Task: estimate the r2SCAN, quasi-harmonic to first order result for SmAlO3 (Pnma).
Answer: mean linear thermal expansion at 300 K by r2SCAN 6.7 10⁻⁶/K, mean linear thermal expansion from 300 to 1000 K by r2SCAN 8.4 10⁻⁶/K, mean Grüneisen parameter at 300 K by r2SCAN 1.34 and thermal pressure coefficient at 300 K by r2SCAN 3.86 MPa/K

Q: What does r²SCAN give for PtCa₄O₆ (R3̄c)?
A: The net magnetic moment is 0.00 μB/atom.

Q: What does Boltzmann equation in r2SCAN+U give for Al₂Ga₂Sb₂O₉ (Pbam)?
A: The share of the lattice thermal conductivity that is tunnelling between modes in r2SCAN+U at 300 K is 9.3 %, the ratio of the best direction's lattice thermal conductivity to the worst's at 300 K by the Boltzmann equation in r2SCAN+U is 1.78, the lattice thermal conductivity in its worst direction at 300 K by the Boltzmann equation in r2SCAN+U is 3.68 W/(m K), the mean width of the phonons, as a share of their frequency, in r2SCAN+U at 300 K is 3.3 % and the mean lattice thermal conductivity at 300 K by the Boltzmann equation in r2SCAN+U is 4.96 W/(m K).

Q: What does Boltzmann equation in r2SCAN give for spinel ZnGa2O4 (Fd-3m)?
A: The share of the lattice thermal conductivity that is tunnelling between modes at 300 K by the Boltzmann equation in r2SCAN is 3.29 %, the ratio of the best direction's lattice thermal conductivity to the worst's at 300 K by the Boltzmann equation in r2SCAN is 1.00, the lattice thermal conductivity in its worst direction at 300 K by the Boltzmann equation in r2SCAN is 23.79 W/(m K), the mean width of the phonons, as a share of their frequency, at 300 K by the Boltzmann equation in r2SCAN is 1.55 %, the mean lattice thermal conductivity at 300 K by the Boltzmann equation in r2SCAN is 23.79 W/(m K) and the mean lattice thermal conductivity in r2SCAN at 300 K in grains of 20 nm is 5.08 W/(m K).
Experiment gives it a thermal conductivity of 22.1 W/(m K) (single crystal, 295 K, laser flash diffusivity).